{"compound": "zinc-blende InP", "space_group": "F-43m", "system": "-1.5% biaxial strain in the (001) plane", "measured": "unstrained InP (F-43m): volume = 25.41 Å³/atom (diffraction)", "method": "GFN1-xTB (tight binding)", "volume [Å³ per atom]": 26.3}
{"compound": "strontium gold silicide SrAuSi3", "space_group": "No. 107", "system": "under biaxial strain of +1.5% in the (001) plane", "method": "DFT-r2SCAN", "electronic density of states near the Fermi level (within about 0.2 eV) [states/eV per atom]": 0.258, "average in-plane normal stress (+ tensile, − compressive) [GPa]": 2.116}
{"compound": "intermetallic Mn3Ni3Sn2", "space_group": "No. 99", "method": "DFT-PBEsol", "formation energy per atom [eV per atom]": -0.04}
{"compound": "beta-nickel monoaluminide", "measured": "shear modulus = 71.5 GPa (polycrystal, 295 K), Young's modulus = 188 GPa (polycrystal, 298 K)", "method": "DFT-PBEsol", "electronic density of states near the Fermi level (within about 0.2 eV) [states/eV per atom]": 0.411, "average Fermi velocity [10⁵ m/s]": 7.266, "Voigt–Reuss–Hill shear modulus [GPa]": 79.13, "Hill-averaged Young's modulus [GPa]": 206.0, "directionally averaged bare plasma frequency [eV]": 7.289, "orientation-averaged ρλ product [10⁻¹⁶ Ω m²]": 7.145}
{"compound": "delta′-dititanium nitride", "measured": "a = 4.226, c = 8.452 Å (tetragonal ordered, annealed at 800 K); Ti2N (P42/mnm): density = 4.91 g/cm³ (X-ray density)", "method": "DFT-PBEsol", "lattice parameter a [Å]": 4.106, "lattice parameter c [Å]": 8.775, "theoretical density [g/cm^3]": 4.927, "average nearest-neighbour interatomic distance [Å]": 2.030, "d_min(N–first shell) [Å]": 2.030, "longest N bond length in the first coordination shell [Å]": 2.059}
{"compound": "yttrium indium nitride Y3In5N8", "space_group": "No. 35", "system": "under biaxial strain of +2.4% in the (001) plane", "method": "DFT (LDA)", "average in-plane normal stress (+ tensile, − compressive) [GPa]": 8.444}
{"compound": "Pb2Ge5Si5", "space_group": "P3m1", "system": "+1.6% biaxial strain in the (0001) plane", "method": "MACE-MPA-0 (machine-learned potential)", "energy relative to the unstrained structure [meV atom⁻¹]": 4.461, "average in-plane normal stress (+ tensile, − compressive) [GPa]": 1.768}
{"compound": "rubidium bismuth ruthenium oxide RbBiRu2O6", "space_group": "No. 123", "method": "MACE-MPA-0 (machine-learned potential)", "lowest q = 0 optical phonon frequency ν_opt (minus sign if imaginary) [cm^-1]": -103.0}
{"compound": "CdZnAs4", "space_group": "F222", "method": "PET-OMat-S (machine-learned potential)", "volume [Å³ per atom]": 24.5}
{"compound": "2H-tin(IV) sulfide", "space_group": "No. 164", "system": "biaxially strained by +1% in the (0001) plane, cell otherwise fixed", "method": "MACE-MPA-0+D3(BJ) (machine-learned potential)", "energy relative to the unstrained structure [meV atom⁻¹]": 2.554, "average in-plane normal stress (+ tensile, − compressive) [GPa]": 1.791}
{"compound": "strontium chromium oxide Sr5Cr5O14", "space_group": "No. 164", "method": "PBE+U", "formation energy per atom [eV per atom]": -2.64}
{"compound": "Mg2Cd3SeTe4", "space_group": "No. 160", "method": "PET-OMAD-S+D3(BJ) (machine-learned potential)", "lowest q = 0 optical phonon frequency ν_opt (minus sign if imaginary) [cm^-1]": 18.03}
{"compound": "aluminum yttrium nitride Al5YN6", "space_group": "No. 123", "method": "HSE06@PBE", "computed energy band gap [eV]": 1.84}
{"compound": "TiNb2TaSi4", "space_group": "Pmm2", "method": "DFT-PBE", "lattice parameter a [Å]": 3.504, "length of lattice vector b [Å]": 7.636, "lattice parameter c [Å]": 4.689, "theoretical density [g/cm^3]": 6.974, "average nearest-neighbour interatomic distance [Å]": 2.602}
{"compound": "fcc scandium dihydride", "system": "under biaxial strain of +1% in the (001) plane", "method": "DFT (LDA)", "electronic density of states near the Fermi level (within about 0.2 eV) [states/eV per atom]": 0.250, "average Fermi velocity [10⁵ m/s]": 5.365}
{"compound": "iron nickel oxide FeNiO2", "space_group": "No. 227", "method": "DFT-PBE", "remark": "not the ground state", "formation energy per atom [eV per atom]": -0.59}